Computed values

According to r2SCAN+U, Sr2CrMoO6 (C2/m, #12) has a largest atom-resolved magnetic moment of 2.31 Bohr magnetons, a magnetisation μ0M of 0.00 T and a min(E_non-FM) − EFM of -20 meV per magnetic atom. According to r2SCANh, Cd3Zn12RuSe16 (I-42m, #121) has a largest atom-resolved magnetic moment of 1.33 Bohr magnetons and a magnetisation μ0M of 0.03 T. At the r2SCAN meta-GGA level, Cu5Nb24S40 (Cm, #8) (remark: the magnetic order is undecided) shows a largest atom-resolved magnetic moment of 0.24 Bohr magnetons, a magnetisation μ0M of 0.00 T and a magnitude of the spin polarisation of the Fermi-level density of states of 5 %. At the r2SCAN meta-GGA level, EuAuIn2 (Cmcm, #63) (remark: the magnetic order is undecided) shows a largest atom-resolved magnetic moment of 6.85 Bohr magnetons, a magnetisation μ0M of 0.84 T, a magnitude of the spin polarisation of the Fermi-level density of states of 24 % and a min(E_non-FM) − EFM of 2 meV per magnetic atom. According to r2SCAN meta-GGA, V3Mn2Ru (P-3m1, #164) has a largest atom-resolved magnetic moment of 2.91 Bohr magnetons, a magnetisation μ0M of 0.07 T and a magnitude of the spin polarisation of the Fermi-level density of states of 37 %. At the r2SCAN meta-GGA level, TcPt8 (I4/mmm, #139) shows a largest atom-resolved magnetic moment of 1.54 Bohr magnetons, a magnetisation μ0M of 0.24 T, a magnitude of the spin polarisation of the Fermi-level density of states of 22 % and a min(E_non-FM) − EFM of 46 meV per magnetic atom. According to r2SCAN meta-GGA, mu-phase Ta7Fe6 has a largest atom-resolved magnetic moment of 2.29 Bohr magnetons, a magnetisation μ0M of 0.00 T, a magnitude of the spin polarisation of the Fermi-level density of states of 0.00 % and a min(E_non-FM) − EFM of -43 meV per magnetic atom. At the r2SCAN meta-GGA level, ZrTi3Sb2 (I4mm, #107) (remark: the magnetic order is undecided) shows a largest atom-resolved magnetic moment of 0.11 Bohr magnetons, a magnetisation μ0M of 0.02 T, a magnitude of the spin polarisation of the Fermi-level density of states of 16 % and a min(E_non-FM) − EFM of 0.0 meV per magnetic atom. At the r2SCAN meta-GGA level, Hf15TcO32 (Cm, #8) (remark: the magnetic order is undecided) shows a largest atom-resolved magnetic moment of 1.66 Bohr magnetons, a magnetisation μ0M of 0.07 T and a min(E_non-FM) − EFM of 0.0 meV per magnetic atom. According to r2SCAN+rVV10, Pb23CoSn8Te32 (Cm) has a largest atom-resolved magnetic moment of 2.39 Bohr magnetons, a magnetisation μ0M of 0.00 T and a min(E_non-FM) − EFM of -5 meV per magnetic atom. According to r2SCAN meta-GGA, MnNi4Ga3 (R-3m) has a largest atom-resolved magnetic moment of 3.70 Bohr magnetons, a magnetisation μ0M of 0.56 T, a magnitude of the spin polarisation of the Fermi-level density of states of 25 % and a min(E_non-FM) − EFM of 12 meV per magnetic atom. At the r2SCAN meta-GGA level, HfVAs (I4/mmm, #139) shows a largest atom-resolved magnetic moment of 0.94 Bohr magnetons, a magnetisation μ0M of 0.00 T, a magnitude of the spin polarisation of the Fermi-level density of states of 0.00 % and a min(E_non-FM) − EFM of -19 meV per magnetic atom. At the r2SCAN meta-GGA level, Sm3Ir (Pnma) (remark: 4f moments left out) shows a largest atom-resolved magnetic moment of 0.04 Bohr magnetons, a magnetisation μ0M of 0.03 T and a magnitude of the spin polarisation of the Fermi-level density of states of 5 %. At the r2SCAN+U level, Zn7Fe4Sn(PO4)8 (P1) (remark: the magnetic order is undecided) shows a largest atom-resolved magnetic moment of 3.53 Bohr magnetons, a magnetisation μ0M of 0.29 T and a min(E_non-FM) − EFM of -1 meV per magnetic atom. At the r2SCAN+U level, NaLi2MnO4 (Pmn21, #31) shows a largest atom-resolved magnetic moment of 1.58 Bohr magnetons, a magnetisation μ0M of 0.26 T and a min(E_non-FM) − EFM of 1 meV per magnetic atom. At the r2SCAN meta-GGA level, pyrochlore manganese pyroantimonate shows a largest atom-resolved magnetic moment of 4.28 Bohr magnetons, a magnetisation μ0M of 0.00 T and a min(E_non-FM) − EFM of -13 meV per magnetic atom. According to r2SCAN+rVV10, La2UTe4 (I-42d, #122) (remark: the magnetic order is undecided) has a largest atom-resolved magnetic moment of 2.93 Bohr magnetons, a magnetisation μ0M of 0.20 T, a magnitude of the spin polarisation of the Fermi-level density of states of 59 % and a min(E_non-FM) − EFM of 0.0 meV per magnetic atom. According to r2SCAN meta-GGA, Zr15MnSi16 (C2, #5) (remark: the magnetic order is undecided) has a largest atom-resolved magnetic moment of 3.77 Bohr magnetons, a magnetisation μ0M of 0.08 T, a magnitude of the spin polarisation of the Fermi-level density of states of 9 % and a min(E_non-FM) − EFM of 19 meV per magnetic atom. According to r2SCAN+U+rVV10, Mg4NiO4(OH)2 (R-3m) (remark: the magnetic order is undecided) has a largest atom-resolved magnetic moment of 1.70 Bohr magnetons, a magnetisation μ0M of 0.21 T and a min(E_non-FM) − EFM of 0.0 meV per magnetic atom. According to r2SCAN+U, Ba3VO5 (P4/ncc, #130) (remark: the magnetic order is undecided) has a largest atom-resolved magnetic moment of 0.72 Bohr magnetons, a magnetisation μ0M of 0.00 T and a min(E_non-FM) − EFM of 0.0 meV per magnetic atom. According to r2SCAN+rVV10, Rb3GdBr6 (C2, #5) (remark: the magnetic order is undecided) has a largest atom-resolved magnetic moment of 6.97 Bohr magnetons, a magnetisation μ0M of 0.19 T and a min(E_non-FM) − EFM of 0.0 meV per magnetic atom. According to r2SCAN meta-GGA, Na7Sr8Mn8SnH48 (Cm, #8) (remark: the magnetic order is undecided) has a largest atom-resolved magnetic moment of 1.70 Bohr magnetons, a magnetisation μ0M of 0.10 T and a min(E_non-FM) − EFM of -9 meV per magnetic atom. Experimentally, Ni0.5Mn0.5Al (alloy, Pm-3m) has a saturation moment per atom of 0.385 μB (4 K, vibrating sample magnetometry). At the r2SCAN meta-GGA level, MnNiAl2 (I4/mmm) shows a largest atom-resolved magnetic moment of 3.03 Bohr magnetons, a magnetisation μ0M of 0.00 T, a magnitude of the spin polarisation of the Fermi-level density of states of 0.00 % and a min(E_non-FM) − EFM of -125 meV per magnetic atom. According to r2SCAN+rVV10, Nb6InBi (Pm-3, #200) has a largest atom-resolved magnetic moment of 0.07 Bohr magnetons, a magnetisation μ0M of 0.06 T and a magnitude of the spin polarisation of the Fermi-level density of states of 11 %. At the r2SCAN meta-GGA level, Ca3YNi8 (R3m) (remark: the magnetic order is undecided) shows a largest atom-resolved magnetic moment of 0.22 Bohr magnetons, a magnetisation μ0M of 0.09 T, a magnitude of the spin polarisation of the Fermi-level density of states of 33 % and a min(E_non-FM) − EFM of 3 meV per magnetic atom. According to r2SCAN meta-GGA, Zr4Cu3 (I4/mmm, #139) (remark: the magnetic order is undecided) has a largest atom-resolved magnetic moment of 0.40 Bohr magnetons, a magnetisation μ0M of 0.00 T, a magnitude of the spin polarisation of the Fermi-level density of states of 0.00 % and a min(E_non-FM) − EFM of -3 meV per magnetic atom. At the r2SCAN meta-GGA level, TiFeSi (Pnma) shows a largest atom-resolved magnetic moment of 2.21 Bohr magnetons, a magnetisation μ0M of 0.58 T, a magnitude of the spin polarisation of the Fermi-level density of states of 48 % and a min(E_non-FM) − EFM of 23 meV per magnetic atom. At the r2SCAN meta-GGA level, Gd3CuO6 (Cmc21, #36) (remark: the magnetic order is undecided) shows a largest atom-resolved magnetic moment of 6.86 Bohr magnetons, a magnetisation μ0M of 1.61 T and a min(E_non-FM) − EFM of -24 meV per magnetic atom. At the r2SCAN+rVV10 level, Fe2Co2Al (R-3m, #166) shows a largest atom-resolved magnetic moment of 2.82 Bohr magnetons, a magnetisation μ0M of 1.71 T, a magnitude of the spin polarisation of the Fermi-level density of states of 24 % and a min(E_non-FM) − EFM of 179 meV per magnetic atom. At the r2SCAN meta-GGA level, BaCo2Ge2 (I4/mmm, #139) shows a largest atom-resolved magnetic moment of 1.32 Bohr magnetons, a magnetisation μ0M of 0.00 T, a magnitude of the spin polarisation of the Fermi-level density of states of 0.00 % and a min(E_non-FM) − EFM of -31 meV per magnetic atom. According to r2SCAN meta-GGA, WBe8Sn3Si4As16 (I-4, #82) (remark: the magnetic order is undecided) has a largest atom-resolved magnetic moment of 1.13 Bohr magnetons, a magnetisation μ0M of 0.04 T and a min(E_non-FM) − EFM of -5 meV per magnetic atom. At the r2SCAN+rVV10 level, KBa4O5 (Immm, #71) (remark: the magnetic order is undecided) shows a largest atom-resolved magnetic moment of 0.23 Bohr magnetons, a magnetisation μ0M of 0.06 T, a magnitude of the spin polarisation of the Fermi-level density of states of 97 % and a min(E_non-FM) − EFM of 0.0 meV per magnetic atom.